DFT results

Q: What does AM05 give for Mn2Rh3Sb (P-3m1) (+3% biaxial strain in the (0001) plane)?
A: The magnetic moment is 1.58 μB/atom.

Task: estimate the mTASK result for MnPd<sub>4</sub>Pt (C2/m, #12) (under biaxial strain of +3% in the (001) plane, other dimensions fixed).
Answer: magnetic moment 0.00 μB/atom

Q: What does optB88-vdW give for CrPt2Al4 (R-3m)?
A: The magnetic moment is 0.00 μB/atom.

Q: What does r²SCAN give for Co<sub>3</sub>PtNi<sub>2</sub> (P2/m, #10)?
A: The magnetic moment is 1.27 μB/atom.

Q: What does r²SCAN give for VMo<sub>2</sub>S<sub>4</sub> (C2/m, #12)?
A: The magnetic moment is 0.39 μB/atom.

Q: What does PBEsol give for TiAl3-type VPt<sub>3</sub>?
A: The magnetic moment is 0.12 μB/atom.
As measured, it has a saturation moment per atom of 0.025 μB (4.2 K, high-field magnetization to 150 kOe).

Q: What does TM give for CsUAuTe<sub>3</sub> (Cmcm, #63)?
A: The magnetic moment is 0.33 μB/atom.

Task: estimate the r²SCAN result for MnFeCo<sub>3</sub>PtNi<sub>2</sub> (P2/m, #10) (under biaxial strain of +3.6% in the (001) plane, other dimensions fixed).
Answer: magnetic moment 1.76 μB/atom